First-principles data

formula, space group, system, experiment, functional, remark, result
B20 cobalt monogermanide, -, "(001) face, 7.0 Å film", -, LDA, -, work function 4.52 eV
ordered Hf0.5Zr0.5S2, C2/m, -, -, HSE06@PBE, -, calculated Eg 1.66 eV
CuPt-ordered InAlP2, R3m, "(11-20) surface, 10.0 Å film", "Al0.5In0.5P (alloy, F-43m): smallest direct gap 2.69 eV (film, 5 K)", HSE03, -, calculated Eg 1.52 eV
GaTe, R3m, "sheet, 1 layer", -, rSCAN, -, effective mass of electrons 0.27 mₑ
FeB-type titanium monosilicide, -, "(100) face, 6.4 Å film", -, PET-OMAD-S (machine-learned potential), -, surface energy 2.51 J/m^2
4H-silicon carbide, -, "(10-10) face, 8.0 Å film, hydrogen-capped", "bulk SiC (4H, P63mc): band gap 3.2 eV (300 K)", PBEsol, -, calculated Eg 2.63 eV
magnesium germanium nitride, P3m1, "(11-20) face, 9.6 Å film", -, PBEsol, -, surface energy 1.16 J/m^2
PVO4, I-4, "(100) face, 5.2 Å film", -, PBE, -, conduction band minimum below the vacuum level 4.90 eV
ordered Ga0.5Al0.5Sb, R3m, "(11-20) face, 6.6 Å film", -, PBE, -, ionization potential 4.76 eV
Bi2Sb4Se3Te6, -, two-dimensional (2D) nanosheet, -, PBE+D3(BJ), -, calculated width of the largest electronic gap close to EF 0.674 eV; calculated ε(lowest unoccupied) − ε(highest occupied) 0.674 eV
ordered Ba0.5Sr0.5Si2, P2/m, -, -, PBE, -, DOS near EF (about ±0.4 eV) 0.293 states/eV per atom
ordered InSe0.5S0.5, Pmn2_1, -, -, PBE, -, cell parameter a 4.081 angstrom; unit-cell edge length b 4.921 angstrom; unit-cell edge length c 10.87 angstrom; crystal density 5.183 g/cc; average distance from each atom to its closest neighbor 2.585 angstrom; minimum interatomic distance 2.542 angstrom
CoCrS2Br2, Pmm2, "sheet, 2 layers", -, LDA, doubtful, DOS near EF (about ±0.2 eV) 0.279 states/eV per atom; spin polarization near the Fermi level 18.01 %
Cu3InO2, R-3m, "(0001) face, 9.8 Å film", -, PBE, -, average distance from each atom to its closest neighbor 1.946 angstrom; slab thickness between the outermost nuclei 7.697 angstrom; minimum interatomic distance 1.834 angstrom
ThOS, P4/nmm, "(100) surface, 7.9 Å film", -, TPSS, -, ionization potential 4.99 eV
Al2CuCo, Cmmm, -, -, EAM (force field), -, cell volume per atom 16.5 Å^3/atom
ZnBaAsF, P4/nmm, "neutral F vacancy (V_F), 32-atom cell", -, r²SCAN, -, average outward breathing displacement of the defect's nearest neighbours 0.170 angstrom; max. displacement of host atoms 0.188 angstrom
ordered ZnS0.5Se0.5, R3m, "(11-20) face, 3.9 Å film", -, TPSS, -, conduction band minimum below the vacuum level 3.05 eV
HfTiO4, I41/a, -, -, WC, doubtful: it includes the strain energy of another functional's geometry, ΔE_mix vs. P42/nmc HfO2 and P42/nmc TiO2 -62.96 meV/atom
monoclinic titanium monoxide, -, "(100) face, 12.3 Å film", -, PBEsol, -, surface energy 2.29 J/m^2
Pb3SnS4, Pm-3m, -, -, MACE-MPA-0 (machine-learned potential), -, E_form -0.50 eV per atom
Al4CuRh, I422, "(100) face, 9.0 Å film", -, PET-OMAD-S (machine-learned potential), -, surface energy 1.67 J/m^2
alpha-cadmium sulfate, Pmn2_1, "(100) face, 9.9 Å film", -, PBE, -, average distance from each atom to its closest neighbor 1.623 angstrom; slab thickness between the outermost nuclei 8.921 angstrom; minimum interatomic distance 1.486 angstrom
CoRu, R-3m, -, -, LDA, -, DOS near EF (about ±0.2 eV) 1.401 states/eV per atom; mean Fermi speed 3.997 10⁵ m/s; highest spin magnetic moment among all atomic sites 0.000 Bohr magnetons
ordered NiGe0.5Si0.5, Pmc2_1, -, -, PBEsol, doubtful: it includes the strain energy of another functional's geometry, E_form -0.46 eV per atom
ordered InAs0.75P0.25, P-43m, -, -, MACE-MPA-0 (machine-learned potential), -, bulk modulus 57 GPa
Al2CS, R3m, "(11-20) face, 3.4 Å film", -, LDA, doubtful: it includes the strain energy of another functional's geometry, surface energy 0.86 J/m^2
ordered In0.8Al0.2P0.6Sb0.4, R3m, "(010) face, 8.6 Å film", -, PBE, -, calculated Eg 1.10 eV
ordered W0.75Mo0.25S0.5Se1.5, P3m1, "neutral Se vacancy (V_Se) (site 3 of 6), 36-atom cell", -, GFN1-xTB (tight binding), -, calculated width of the largest electronic gap close to EF 0.414 eV; calculated ε(lowest unoccupied) − ε(highest occupied) 0.414 eV
rock-salt LiBr, Fm-3m, "(001) surface, 16.2 Å film", "bulk LiBr (NaCl structure, Fm-3m): band gap 7.6 eV", LDA, -, calculated minimum direct band gap 4.944 eV
hafnium disulfide, I-42d, "(110) face, 5.8 Å film", -, PBEsol, "doubtful: the cells may differ in a second way, such as a distortion that only some of them made, so their differences needn't come from the stated change", conduction band minimum below the vacuum level 4.77 eV
PdNiBi2, P-3m1, -, -, PBE, -, E_form -0.16 eV per atom